Calculated properties

## beta-SiC
r2SCAN+rVV10 results
ε(0): 10
experiment: static permittivity = 9.75 (3C)

## hexagonal La₂O₂S
rVV10 results
average volume per atom: 20 A^3/atom
experiment: volume = 19.70 Å³/atom (diffraction)